Simulation summary

With HSE06, we obtain for AlSb (F-43m) a C33 of 87.1 GPa, a C44 of 41.8 GPa and a C66 of 41.8 GPa. Experiment gives it a C44 of 41.55 GPa (sphalerite, 300 K, ultrasonic wave propagation).
Calculations on osbornite (titanium(III) nitride) with rev-vdW-DF2 yield a longitudinal sound speed of 10.1 km/s, a transverse sound velocity v_t of 6.00 km/s and a Θ_D of 932 K. Experimentally, it has a longitudinal speed of sound of 9.4 km/s (Brillouin scattering), a transverse speed of sound of 5.72 km/s (Brillouin scattering) and a Debye temperature of 650 K.
Calculations on MAX-phase CGeTi2 with r²SCAN+rVV10 yield a C33 of 321 GPa, a C44 of 129 GPa and a C66 of 113 GPa.
Calculations on SbSeI (antimony selenide iodide) (No. 62) with r2SCAN yield a mean atomic volume of 33.9 Å3/atom. Experiment gives SbSeI (Pnma) a volume of 31.15 Å³/atom (diffraction).